Calculated properties

formula & symmetry & system & observed & theory & mean atomic volume [Å³/atom] \\
\hline
MgYAl & P6$_{3}$/mmc & - & - & DFT (PBEsol) & 22.9 \\
Au$_{3}$NbSe$_{2}$STe & Cm & - & - & HSE06 hybrid DFT & 28.4 \\
TiNiCuAl & F-43m & - & - & r2SCAN meta-GGA & 12.9 \\
BaMg2Ge2 & I4/mmm & - & volume 24.71 Å³/atom (diffraction) & r2SCAN meta-GGA & 24.7 \\
Au$_{2}$CdSiSeS$_{2}$Te & Cm & - & - & r2SCAN meta-GGA & 24.9 \\
AlSbSe$_{3}$ & C2/m & - & - & HSE06+D3(BJ) & 26.2 \\
TiSHBr & R3m & - & - & r2SCAN+D3(BJ) & 15.6 \\
ZnHg3Te4 & Amm2 & - & - & DFT (PBEsol) & 32.8 \\
ZrZnSn$_{2}$ & P4/mmm & - & - & PET-OMat-S (machine-learned potential) & 21.5 \\
rock-salt ZnO & - & under biaxial strain of +1.5% in the (110) plane & unstrained ZnO (P63mc): volume 11.90 Å³/atom (293 K, diffraction) & rigid-ion Morse (force field) & 9.2 \\
Cs$_{4}$SSe & R-3m & - & - & r2SCAN meta-GGA & 47.7 \\
VIr3 & Pm-3m & +3% uniaxial strain along [001] & unstrained VIr3 (Pm-3m): volume 13.85 Å³/atom (diffraction) & optB88-vdW & 14.3 \\
In$_{2}$AlSb$_{3}$ & Cm & - & - & MACE-MPA-0 (machine-learned potential) & 33.9 \\
Na$_{2}$LaScSeS$_{3}$ & Pm & under biaxial strain of +1% in the (010) plane & - & DFT (PBEsol) & 23.3 \\
Y$_{2}$ZnNi$_{3}$ & R-3m & - & - & DFT (PBEsol) & 15.6 \\
Rb$_{4}$RuO$_{4}$ & C2/m & - & - & r2SCAN meta-GGA & 21.2 \\
In4GaSb5 & I-4 & - & - & r2SCAN+D3(BJ) & 33.3 \\
NiPt$_{3}$Si$_{8}$ & Pm-3m & - & - & r2SCAN meta-GGA & 15.3 \\
Sn$_{4}$S$_{5}$Te$_{3}$ & P3m1 & - & - & rVV10 & 27.1 \\
Mg$_{2}$NiCu & P4/mmm & - & - & DFT (PBEsol) & 14.3 \\
Pd$_{4}$Au & Fmmm & - & - & EAM (force field) & 15.2 \\
NiRu3 & C2/m & - & - & MACE-MPA-0 (machine-learned potential) & 13.3 \\
In4GaN2Sb3 & R3m & - & - & HSE06 hybrid DFT & 25.1 \\
S & C222$_{1}$ & under biaxial strain of +1.5% in the (001) plane & unstrained S (Fddd): volume 25.32 Å³/atom (diffraction) & DFT-LDA & 22.3 \\